1. hcp Ca in P63/mmc, (0001) surface, 9.6 Å film: DFT-r2SCAN E_vac − EF 3.1 eV [experiment: Ca (Fm-3m): work function 2.9 eV (photoelectric, photocathode table)]
2. ordered In0.25Al0.75N in Pm, N-site C (site 4 of 4), 12.5% C: DFT-r2SCAN cell parameter a 5.264 Å, lattice parameter b 3.154 Å, unit-cell parameter c 5.669 Å, ⟨d⟩ from the doped site to its 4 NNs 2.015 Å, atomic volume change ΔΩ/Ω0 1.519 %
3. HfAuN in R-3m, (11-20) surface, 10.5 Å film: r²SCAN+rVV10+SOC (remark: doubtful: it includes the strain energy of another functional's geometry) surface energy γ 1.8 J/m²
4. HfZrS2Se2 in P2_1/m, 2D sheet, 2 layers: HSE06+D3 (remark: doubtful: the k-points may have missed a band edge, or a crossing of bands) calculated VBM–CBM gap 1.4 eV
5. Sc3RuPd2 in P4/mmm, neutral Pd vacancy, 24-atom cell, from the pure elements: MS0 (remark: doubtful: it includes the strain energy of another functional's geometry) formation energy 2.4 eV
6. Ni9Al3C in P4/mmm: DFT-r2SCAN mean density of states in a window of roughly ±0.4 eV centred on EF 0.582 states/eV per atom
7. Mg2RhAl3 in P6_3/mmc: DFT-PBEsol atomic volume 17 A^3/atom
8. Nb4InC2Se in P-6m2: DFT-HSE06 (remark: doubtful: it includes the strain energy of another functional's geometry) formation energy from the elements -0.7 eV atom⁻¹
9. SrHOBr in C2/m, (010) surface, 6.4 Å film: MS1 (remark: doubtful: it includes the strain energy of another functional's geometry) surface energy γ 0.4 J/m²
10. ordered Ga0.25Al0.75Sb in I-42m: optB86b-vdW calculated max. energy gap near EF 0.781 eV, calculated gap between the highest occupied and lowest unoccupied levels 0.781 eV
11. WPt4 (110) surface in I4/m, 8.8 Å film: r²SCAN+D3(BJ)-ATM+SOC mean density of states in a window of roughly ±0.2 eV centred on EF 0.815 states/eV per atom
12. hexagonal Na3P in P63/mmc, (10-10) surface, 8.5 Å film: DFT (LDA) (remark: doubtful: it includes the strain energy of another functional's geometry) surface energy γ 0.8 J/m²
13. IrSnTe4 in C2/m: DFT-PBEsol minimum distance between any two atoms 2.651 Å
14. PtRh2S4 in I4_1/amd, neutral Xe interstitial, 28-atom cell: AM05 mean density of states in a window of roughly ±0.4 eV centred on EF 0.424 states/eV per atom
15. ScRu4Sn3 (100) surface in I4/mmm, 9.0 Å film: DFT-PBEsol E_vac − EF 4.6 eV
16. PtNi2Cu5 in I4/mmm, (100) surface, 5.4 Å film: DFT-HSE06 magnetic moment 0.2 μ_B/atom
17. FeCr2O4 in Cmcm, neutral O vacancy (next to 3 Cr and 2 Fe), 42-atom cell: DFT-PBEsol average outward displacement of the defect's nearest neighbors -0.160 Å, max. displacement of host atoms 0.317 Å
18. Sr8N4O (001) surface in F-43m, 16.2 Å film: HISS+SOC (remark: doubtful: it includes the strain energy of another functional's geometry) surface energy γ 0.5 J/m²
19. C49 HfGe2 (100) surface, 7.6 Å film: DFT-PBEsol mean density of states in a window of roughly ±0.2 eV centred on EF 0.689 states/eV per atom
20. Fe6BGe2 in P-62m, neutral Fe-on-Ge antisite, 27-atom cell, from the pure elements: DFT-HSE06 (remark: doubtful: it includes the strain energy of another functional's geometry) formation energy -0.2 eV
21. ordered Hf0.5Ti0.5Ag in Cmm2: r²SCAN+SOC atomic volume 18 A^3/atom
22. MgHf2C in R3m, (11-20) surface, 6.5 Å film: BEEF-vdW E_vac − EF 3.5 eV
23. Hf5Zn2Ga in I4/mmm: DFT-HSE06 mean density of states in a window of roughly ±0.4 eV centred on EF 0.664 states/eV per atom
24. Al5Se8 in F-43m: DFT (LDA) mean density of states in a window of roughly ±0.4 eV centred on EF 0.443 states/eV per atom
25. Co5Si in P4/mmm: rVV10 (remark: doubtful: it includes the strain energy of another functional's geometry) formation energy from the elements -0.1 eV atom⁻¹
26. L12 TiPt3 in Pm-3m, Mn substituting for Pt, 1 in 24: MACE-MPA-0 (machine-learned potential) ΔE_sub 0.5 eV
27. GeBi4Te7 in P-3m1, Ge-site Ru, 1 in 4: HISS calculated max. energy gap near EF 1.110 eV, calculated gap between the highest occupied and lowest unoccupied levels 1.110 eV [experiment: undoped GeBi4Te7 (P-3m1): band gap 0.21 eV (powder, temperature dependence of resistivity in the intrinsic region)]
28. KNaMg2Bi2 in P4mm: DFT-PBEsol atomic volume 31 A^3/atom
29. ScZr2Co in Pnma: DFT-PBEsol mean density of states in a window of roughly ±0.4 eV centred on EF 1.118 states/eV per atom, G_VRH 31.48 GPa, Young's modulus E in the Hill approximation 85.30 GPa, Poisson's ratio (Voigt–Reuss–Hill average) 0.355, longitudinal acoustic velocity (polycrystalline average) 4.785 km/s, polycrystalline shear wave velocity 2.269 km/s
30. Nb6RuIn in Pm-3, Au substituting for Ru, 1 in 4: DFT-r2SCAN mean density of states in a window of roughly ±0.4 eV centred on EF 0.857 states/eV per atom
31. Y2Cu2Ga (110) surface in Cmmm, 3.9 Å film: optPBE-vdW mean density of states in a window of roughly ±0.2 eV centred on EF 1.031 states/eV per atom
32. PtIn2 in Fm-3m, Ge substituting for In, 1 in 16: DFT-HSE06 ΔE_sub 0.5 eV